K3WO3F3 in R3
functional: CHGNet 0.3.0 (machine-learned potential)
volume per atom: 18 Å3/atom

InGa2AlAs4 in R3m
functional: vdW-DF3-opt1
volume per atom: 24 Å3/atom

SrAgAs in P4/nmm
functional: HSE06 hybrid DFT
volume per atom: 25 Å3/atom
observed: SrAgAs (P63/mmc): volume 24.55 Å³/atom (diffraction)

SnCaNaK in F-43m
functional: optB88-vdW
volume per atom: 30 Å3/atom

Cd4BeS2Te3 in R3m
functional: r2SCAN meta-GGA
volume per atom: 29 Å3/atom

CoHf3 in P4/mmm
functional: DFT (PBEsol)
volume per atom: 18 Å3/atom

AgMo3 in P2/m
functional: r²SCAN+SOC
volume per atom: 16 Å3/atom

In2AuPd in P-3m1, (0001) biaxial strain, ε = -1.5%
functional: r²SCAN-L
volume per atom: 22 Å3/atom

Gd2BiO2 in I4/mmm, +1% uniaxial strain along [001]
functional: DFT (PBEsol)
volume per atom: 20 Å3/atom

ordered Ba0.5Ca0.5Te in R3m
functional: DFT (PBEsol)
volume per atom: 36 Å3/atom

CdMgSrAs2O8 in R3
functional: SevenNet-l3i5 (machine-learned potential)
volume per atom: 13 Å3/atom

Fe2CoGa in F-43m
functional: OFR2
volume per atom: 11 Å3/atom
observed: Fe2CoGa (Fm-3m): volume 11.99 Å³/atom (diffraction)

AuYCa2O6 in Fm-3m
functional: r2SCAN meta-GGA
volume per atom: 14 Å3/atom

AgAu3Hf2 in P4mm
functional: PET-OMat-S (machine-learned potential)
volume per atom: 19 Å3/atom

NaO2Cl in C2/c, +1% uniaxial deformation along [001]
functional: r²SCAN+D3(BJ)
volume per atom: 14 Å3/atom

CoNb2 in I4/mcm, (110) biaxial strain, ε = +1.5%
functional: PET-OMAD-S (machine-learned potential)
volume per atom: 15 Å3/atom